{"compound": "hexagonal Ba1 Mo3 N6", "space_group": "P-62m", "method": "r2SCAN", "V/N [Å3/atom]": 14.8}
{"compound": "CdZnI4", "space_group": "I41cd", "system": "temperature: 300", "method": "r2SCAN", "largest principal value of the r2SCAN BTE lattice thermal conductivity tensor at 300 K [W/m·K]": 0.23, "isotropic average of the lattice thermal conductivity tensor at 300 K without isotopic disorder (phonon Boltzmann equation, r2SCAN meta-GGA) [W/m·K]": 0.18, "4ph scattering rate Γ_4ph normalised by the total rate for heat-carrying modes at 300 K (BTE with r2SCAN force constants) [%]": 20.0, "phonon mean-free-path at a normalised accumulated thermal conductivity of 0.5 at 300 K (Peierls–Boltzmann equation, r²SCAN) [nm]": 14.0, "lattice thermal conductivity κa at 300 K from r2SCAN BTE calculations [W/m·K]": 0.16, "r2SCAN lattice thermal conductivity κL in the b direction at 300 K from the phonon Boltzmann equation [W/m·K]": 0.16}
{"compound": "monoclinic Mg13 N6 O12 Ti5", "space_group": "C2/m", "method": "r2SCAN", "width of the transparency window above the lowest plasmon [eV]": 0.83, "photon-energy span of the hyperbolic band [eV]": 1.13, "chroma": 25, "CIELAB L*": 50, "a* value": -5, "b* value": 25}
{"compound": "tetragonal ordered Cd0.5Zn0.5Sb1.5As0.5", "space_group": "P41", "system": "temperature: 600, bands: hse06, carriers: electrons, doping: 19", "method": "strained cells' stresses (r2SCAN)", "P-wave modulus (AMSET input) [GPa]": 72}
{"compound": "triclinic ordered Cs2Na0.125Li0.875TaO4", "space_group": "P1", "method": "r2SCANh", "V/N [Å3/atom]": 19.7}
{"compound": "tetragonal Cl1 Cu2 S1", "space_group": "I-42d", "method": "r2SCAN", "net magnetic moment μ [Bohr magnetons per atom]": 0.00}
{"compound": "In4As3P", "space_group": "Pmm2", "system": "(100) surface", "method": "r2SCAN+rVV10", "surface formation energy [J m-2]": 0.73}
{"compound": "tetragonal O4 Ra2 Zr1", "space_group": "I4/mmm", "method": "HSE06", "formation energy [eV per atom]": -3.07}
{"compound": "Be2Ge5N8", "space_group": "P21/m", "system": "(100) surface", "method": "r2SCAN", "surface formation energy [J m-2]": 1.17}
{"compound": "tetragonal Ge1 Mg1 Y1", "space_group": "I4/mmm", "method": "r2SCAN, with independent particles", "film extinction coefficient at 365 nm": 2.32, "365 nm refractive index (RI) of the film": 2.97}
{"compound": "orthorhombic Bi1 Cu4 O12 Tl1 W2", "space_group": "P212121", "method": "r2SCAN+U", "bulk modulus B [GPa]": 50}
{"compound": "orthorhombic La1 O1 Se1", "space_group": "Cmce", "system": "temperature: 900, bands: hse06, carriers: electrons, doping: 19", "method": "strained cells' stresses (r2SCAN)", "P-wave modulus (AMSET input) [GPa]": 143}
{"compound": "NiPdO2", "space_group": "I4122", "system": "temperature: 300", "method": "r2SCAN+U", "Γ_4ph/Γ_total of heat-carrying phonons at 300 K (r2SCAN+U, BTE) [%]": 23.7, "thermal-conductivity-weighted median phonon mean free path Λ50 at 300 K (Boltzmann transport, r2SCAN with Hubbard U) [nm]": 96.0}
{"compound": "tetragonal B1 Ru2", "space_group": "P42/mnm", "method": "HSE06", "V/N [Å3/atom]": 12.4}
{"compound": "palmierite-type Sr3V2O8 (01-15) surface", "method": "r2SCAN", "surface formation energy [J m-2]": 0.75}
{"compound": "rhombohedral As3 Sn2", "space_group": "R-3m", "method": "G0W0@r2SCAN", "inelastic lifetime τ of 2 eV electrons in the G0W0 approximation [fs]": 7.9, "electron λ_inel (2 eV, G₀W₀) [nm]": 8.8, "electron λ_inel (5 eV, G₀W₀) [nm]": 2.2, "τh at 2 eV (G₀W₀) [fs]": 10.7, "hole λ_inel (2 eV, G₀W₀) [nm]": 9.8}
{"compound": "tetragonal Dy1 F4 K1", "space_group": "P4/mmm", "method": "r2SCAN", "lattice thermal conductivity κa at 300 K from r2SCAN BTE calculations [W/m·K]": 6.49, "r2SCAN lattice thermal conductivity κL in the b direction at 300 K from the phonon Boltzmann equation [W/m·K]": 6.49, "lattice thermal conductivity κL in the c direction at 300 K from the phonon BTE with the r2SCAN functional [W/m·K]": 2.92, "phonon mean-free-path at a normalised accumulated thermal conductivity of 0.5 at 300 K (Peierls–Boltzmann equation, r²SCAN) [nm]": 15.5, "isotropic average of the lattice thermal conductivity tensor at 300 K without isotopic disorder (phonon Boltzmann equation, r2SCAN meta-GGA) [W/m·K]": 5.31, "4ph scattering rate Γ_4ph normalised by the total rate for heat-carrying modes at 300 K (BTE with r2SCAN force constants) [%]": 7.0}
{"compound": "monoclinic Rb12 Se19 Th6", "space_group": "Cm", "method": "r2SCAN+rVV10", "bulk modulus B [GPa]": 29}
{"compound": "CoMoN2", "space_group": "P63/mmc", "method": "r2SCAN", "remark": "the magnetic order is undecided", "largest local moment [μB]": 2.37, "Fermi-level spin polarization magnitude [%]": 0.00}
{"compound": "TiNbBi2", "space_group": "P4mm", "method": "r2SCAN+D4", "formation energy [eV per atom]": -0.17}
{"compound": "orthorhombic O13 Ru3 Sr7", "space_group": "Pbam", "method": "r2SCAN", "bulk modulus B [GPa]": 137}
{"compound": "rhombohedral Ga1 N4 P1 Si1 (11-20) surface", "space_group": "R-3", "method": "r2SCAN", "ionisation energy [eV]": 5.55}
{"compound": "monoclinic Ge1 O9 V3", "space_group": "Cc", "method": "r2SCAN+U", "remark": "the magnetic order is undecided", "largest local moment [μB]": 0.57, "magnetization [T]": 0.06, "FM stabilisation energy against the most favourable competing order [meV per magnetic atom]": 1}
{"compound": "orthorhombic Ag1 Ba4 Hf2 Nb4 O24 Rb3 Zr2", "space_group": "Cmm2", "method": "r2SCAN", "formation energy [eV per atom]": -3.10}
{"compound": "ZrN", "space_group": "P-6m2", "method": "a learned potential, on a structure that the potential relaxed and DFT didn't", "equilibrium volume V0 from ML force field relaxation only (no DFT relaxation) [Å3/atom]": 12.15, "formation energy from a machine-learning potential on its own relaxed structure without DFT relaxation [eV per atom]": -1.485, "machine-learned force field energy above the hull of competing phases (MLFF-optimised geometry, not optimised by DFT) [meV atom⁻¹]": 426, "experimental value": "ZrN (Fm-3m): volume = 11.99 Å³/atom (diffraction), formation enthalpy = -87 kcal/mol, or -1.89 eV/atom (298 K)"}
{"compound": "trigonal K1 Mg2 S2 Sc1 Se2", "space_group": "P-3m1", "method": "HSE06", "computed energy band gap [eV]": 2.44}
{"compound": "monoclinic O2 Sn1", "space_group": "C2/m", "method": "r2SCAN", "density [g/cm^3]": 6.74, "energy relative to the most stable decomposition products [meV atom⁻¹]": 29, "cohesive energy [eV per atom]": 4.82, "experimental value": "O2 Sn1 (cassiterite, P42/mnm): density = 6.95 g/cm³ (single crystal); O2 Sn1 (tetragonal, P42/mnm): cohesive energy = 1370 kJ/mol (atomization energy at 0 K)"}
{"compound": "Sr3SnI2", "space_group": "Fddd", "method": "phonons at Γ and the response to a field (r2SCAN+rVV10)", "static dielectric constant εs (AMSET input)": 14.0, "effective energy of the polar optical phonons [meV]": 15}
{"compound": "tetragonal Be1 O4 Te1", "space_group": "I-4", "method": "r2SCAN", "V/N [Å3/atom]": 14.8}
{"compound": "cubic Co1 S2", "space_group": "Pa-3", "method": "r2SCAN", "V/N [Å3/atom]": 14.1, "experimental value": "volume = 14.16 Å³/atom (295 K, diffraction)"}
{"compound": "monoclinic Hf12 Li3 Mg1 N16 (001) surface", "space_group": "C2/m", "method": "r2SCAN", "surface formation energy [J m-2]": 1.53}
{"compound": "BiInS2", "space_group": "R-3m", "method": "optB86b-vdW", "density [g/cm^3]": 6.22, "energy relative to the most stable decomposition products [meV atom⁻¹]": 58, "density of states at the Fermi level [per eV per atom]": 0.01}